Simulation summary

| Formula | Symmetry | System | Functional | Remark | Calculated energy gap of the cell's light-absorbing material [eV] | measured |
|---|---|---|---|---|---|---|
| As3 Ge3 Rb1 | Pnma, No. 62 | - | HSE06, with r²SCAN's spin-orbit correction | - | 1.22 | - |
| GeAsSe | Pnna | - | HSE06, with r²SCAN's spin-orbit correction | - | 2.25 | - |
| P1 S2 | P2_1, No. 4 | - | HSE06, without spin-orbit coupling | - | 2.37 | - |
| platinum diarsenide | C2/c, No. 15 | - | HSE06, with r²SCAN's spin-orbit correction | - | 1.07 | PtAs2 (Pa-3): band gap 0.5 eV |
| As2 Se2 Te1 | C2/m, No. 12 | - | HSE06, with r²SCAN's spin-orbit correction | - | 0.93 | As2 Se2 Te1 (amorphous): optical gap 1.01 eV (optical absorption edge) |
| ordered W0.75Mo0.25S2 | P-6m2, No. 187 | - | HSE06, with r²SCAN's spin-orbit correction | - | 1.29 | W0.75Mo0.25S2 (alloy, P63/mmc): optical gap 1.9 eV (1 layer, reflectance contrast at room temperature) |
| ordered Mg0.5Cd0.5Te | P-4m2, No. 115 | light: lamp, lifetime: 1, gap: G0W0, bands: semilocal | G0W0 from r²SCAN, with r²SCAN's spin-orbit correction | - | 2.53 | - |
| tetragonal thallium indium ditelluride | - | - | HSE06, with r²SCAN's spin-orbit correction | - | 0.85 | band gap 0.86 eV (indirect) |
| cadmium tin phosphide chalcopyrite | - | - | HSE06, with r²SCAN's spin-orbit correction | - | 1.14 | band gap 1.16 eV (chalcopyrite, 300 K, direct, undoped) |
| Ge2SeS | P-1 | light: sun, lifetime: 1, gap: HSE06, bands: semilocal | HSE06, with r²SCAN's spin-orbit correction | - | 1.53 | Ge2SeS (alloy, Pnma): band gap 1.28 eV (optical absorption) |
| ZrGeO3 | R-3 | - | HSE06, with r²SCAN's spin-orbit correction | - | 2.89 | - |
| Cd1 Mg1 Te4 Zn2 | I-42m, No. 121 | - | HSE06, with r²SCAN's spin-orbit correction | - | 1.91 | - |
| Li2TeS3 | P21/c | - | HSE06, with r²SCAN's spin-orbit correction | - | 1.59 | band gap 1.95 eV (powder, diffuse reflectance) |
| ullmannite-type IrSbSe | - | light: sun, lifetime: 1, gap: G0W0, bands: semilocal | G0W0 from r²SCAN, with r²SCAN's spin-orbit correction | - | 1.67 | - |
| scandium(III) selenide | Fddd, No. 70 | - | HSE06, with r²SCAN's spin-orbit correction | - | 1.31 | band gap 2.13 eV |
| As1 Na1 S4 Sr1 | Ama2, No. 40 | light: 405, lifetime: 1, gap: HSE06, bands: semilocal, shift: -0.33 | HSE06, with r²SCAN's spin-orbit correction and a shift set by hand | with an input set by hand | 2.41 | - |